First-principles data

DFT-r2SCAN predicts that the (0001) surface of Zr2Nb in P-3m1 has a surface energy of 1.60 J m-2.

Boltzmann equation in r²SCAN+rVV10 predicts that MgBeS2 in I-42d, #122 (temperature: 300) has a Tr(κL)/3 at 300 K from DFT (r2SCAN) and the Boltzmann transport equation of 24.09 W/mK, a minimum over directions of the lattice thermal conductivity (LTC) at 300 K using r²SCAN with a dispersion correction of 21.3 W/mK, a r2SCAN Boltzmann-transport lattice thermal conductivity anisotropy (highest/lowest direction) at 300 K of 1.20, a r2SCAN BTE mode-averaged phonon linewidth normalized by frequency at 300 K of 0.58 % and an off-diagonal share of the lattice thermal conductivity at 300 K from r2SCAN Boltzmann transport of 1.02 %.

DFT-r2SCAN predicts that β-GaN (temperature: 300, grain: 20) has a κph ∥ c (300 K, BTE, r2SCAN) of 223.97 W/mK. Experiment gives GaN (P63mc) a thermal conductivity of 200 W/(m K) (along c).

DFT-r2SCAN gives Ti2TlC in P4/nmm, #129 a magnetic moment per atom of 0.00 Bohr magnetons per atom.

r²SCAN+rVV10 gives Ga2BAsS2 in P3m1, #156 a ρ of 4.29 g/cm³, an E_hull (compound itself excluded from the hull) of 74 meV per atom and an atomisation energy per atom of 4.12 eV/atom.

DFT-r2SCAN predicts that TaWN2 in P63/mmc, #194 has a V/N of 10.4 Å3/atom.

DFT-r2SCAN gives NaI in P63/mmc, #194 (remark: without LO-TO splitting) an ω_max(Γ) of 137 cm⁻¹. Experimentally, NaI (Fm-3m) has a highest zone-centre phonon of 115 cm⁻¹ (film, far-infrared transmission).

DFT-r2SCAN predicts that K2LiAsO4 in P21, #4 has a magnetic moment per atom of 0.00 Bohr magnetons per atom.

DFT-r2SCAN predicts that ordered Sr0.5Ca0.5TiPd2Sb2 (103) in I-4, #82 has a surface energy of 1.01 J m-2.

DFT-PBEsol predicts that MnIrP8 in P-1, #2 has a K0 of 162 GPa.

strained cells' stresses (r²SCAN+rVV10) predicts that ordered SnSe0.75S0.25 in Pm, #6 (temperature: 600, bands: hse06, carriers: holes, doping: 19) has a longitudinal modulus CL as entered in AMSET of 58 GPa.

r²SCAN+rVV10 predicts that zinc-blende CdS in F-43m, #216 has a K0 of 63 GPa. Experimentally, CdS (wurtzite, P63mc) has a bulk modulus of 62 GPa (298 K).

DFT-r2SCAN predicts that CaHfF6 in Fm-3m has a ρ of 3.60 g/cm³, an E_hull (compound itself excluded from the hull) of 28 meV per atom and an atomisation energy per atom of 5.86 eV/atom.

r²SCAN+DMFT at 600 K with no U on the anions gives Ni10Si2AsO16 in R-3m, #166 (double counting: following, bands: r2scan, kelvin: 600, wavelength: 5000) a band gap in the paramagnetic state (DMFT optics) of 0.0 eV, a DMFT-calculated reflectivity R at λ = 5000 nm of 63 %, an α(5000 nm) from DMFT of 10.7 per μm, a ratio of DMFT to DFT optical spectral weight up to 0.5 eV of 8 %, a solar absorptivity of the planar metal surface from dynamical mean-field theory of 89 % and a DMFT luminous transmittance of a 10 nm thick metallic film of 93 %.

DFT-r2SCAN predicts that In3SbTe2 in Immm, #71 has a magnetic moment per atom of 0.00 Bohr magnetons per atom.

r²SCAN+U predicts that BaLaNiNbO6 in P21/m, #11 has a site magnetic moment (max.) of 1.69 Bohr magnetons, a magnetisation μ0M of 0.00 T and an energy change from FM to the most stable non-FM ordering of -30 meV per magnetic atom.